According to HSE06, Be5MgS2Te4 in P3m1 (+3% strain along the [0001] axis, no transverse cell relaxation) has a frequency of the lowest Γ-point optical mode (negative values denote imaginary frequencies) of 35.20 cm⁻¹.

At the PBEsol level, cubic double perovskite AlO6Sr2Ta shows an atomic volume of 11.7 Å³ per atom.

At the HSE06+D3(BJ) level, AuF6Zr in P-1 (remark: without LO-TO splitting) shows a highest optical phonon frequency at Γ of 620 cm⁻¹.

At the PET-OMat-S (machine-learned potential) level, CuHfZr2 in P4/mmm shows an atomic volume of 20.0 Å³ per atom.

According to r²SCAN, ordered PbSe0.8Te0.2 in R-3m has a calculated lowest direct bandgap of 0.749 eV.

At the HSE06 level, ordered Hf0.75Zr0.25N in P4/mmm shows an E_form of -1.78 eV per atom.

According to r2SCAN+D3(BJ), Se4Sn2Te2Ti in C2/m has an E_form of -0.57 eV per atom.

According to PBEsol, ordered Mg0.25Cd0.5Zn0.25S in Pm has a CBM effective mass of 0.17 m_0.

At the PBEsol level, C4Hf3Ta in Pmmm shows an E_form of -0.97 eV per atom.

At the PET-OMAD-S (machine-learned potential) level, zinc-blende CdS in F-43m (+2% uniaxial strain along [110]) shows an atomic volume of 24.9 Å³ per atom. Experimentally, unstrained CdS (F-43m) has a volume of 24.81 Å³/atom (diffraction).

At the PET-OMAD-S (machine-learned potential) level, ordered Zn0.5Hg0.5TiO3 in R3 (-1.2% axial strain in the [0001] direction) shows an atomic volume of 11.0 Å³ per atom.

According to r²SCAN, ordered Ag3AuTe0.5Se1.5 in R3 has an atomic volume of 23.1 Å³ per atom.

At the SevenNet-l3i5 (machine-learned potential) level, MnCuP4 in P2/m shows an atomic volume of 13.9 Å³ per atom.

At the r²SCAN level, Mg6S8Sn in Fm-3m shows an atomic volume of 19.0 Å³ per atom.

According to rVV10, Hf2PtS6 in P-3m1 has a frequency of the lowest Γ-point optical mode (negative values denote imaginary frequencies) of 21.90 cm⁻¹.

According to r²SCAN, AlNi4Zn3 in I4/mmm (in the unit cell of Pt4Zn3Al) has a frequency of the lowest Γ-point optical mode (negative values denote imaginary frequencies) of 100.3 cm⁻¹.